Calculated properties

Formula	observed	Functional	Mean atomic volume [Å3/atom]
layered lithium cobalt oxide	volume = 8.04 Å³/atom (298 K, diffraction)	revTPSS	8.0